PBE0 run on ScYAlN3 [P3m1, #156] finished: calculated band gap = 1.99 eV
DFT-LDA run on Ga3AlO6 [R3, #146] finished: calculated band gap = 2.96 eV; vs expt.: Al0.5Ga1.5O3 (alloy, monoclinic beta, C2/m): band gap 5.15 eV (film, XPS energy loss onset)
DFT (r2SCAN) run on Ni4AuCuSn2 [R-3m, #166], biaxial ε_∥ = +3%, (0001) plane finished: calculated band gap = 0.00 eV
DFT (r2SCAN) run on PbSi3CGe3 [R3m, #160] finished: calculated band gap = 0.00 eV
HSE06@PBE run on Al2TeSe [R3m, #160] finished: calculated band gap = 1.60 eV
PBE+D3 run on Au6CSi2 [P-62m, #189], at 12 GPa finished: calculated band gap = 0.00 eV
HSE06@PBE run on BaPbHf2O6 [P4/mmm, #123] finished: calculated band gap = 4.70 eV
DFT-LDA run on BaAl2HfO6 [P4/mmm, #123] finished: calculated band gap = 1.98 eV
HSE06@PBE run on MgCd2HgTe4 [Pm, #6], -0.75% [010] uniaxial strain finished: calculated band gap = 1.41 eV
GW (G0W0 from PBE) run on fluorite CdF2 finished: calculated band gap = 5.60 eV; vs expt.: band gap 8.0 eV (approximate)
RPBE run on Sr2TiSnO6 [P4/mbm, #127] finished: calculated band gap = 2.04 eV
DFT-LDA run on Ge2SSe [P2_1/m, #11], sheared by +1.5% between the [100] and [010] axes finished: calculated band gap = 0.67 eV; vs expt.: unstrained Ge2SSe (alloy, Pnma): band gap 1.38 eV (polarised absorption and photoreflectance)
DFT (PBE) run on Hf5NbN6 [C2/m, #12], +2% [100] uniaxial strain finished: calculated band gap = 0.00 eV
DFT (PBE) run on ScTaO4 [P2_1/c, #14] finished: calculated band gap = 3.70 eV
PBE0@PBE run on PbSrZr2O6 [Cmmm], on the lattice of BaSrZr2O6 finished: calculated band gap = 5.09 eV
DFT (PBEsol) run on zincblende AgI, starting from the I-4m2 structure finished: calculated band gap = 1.20 eV; vs expt.: band gap 2.8 eV (zincblende)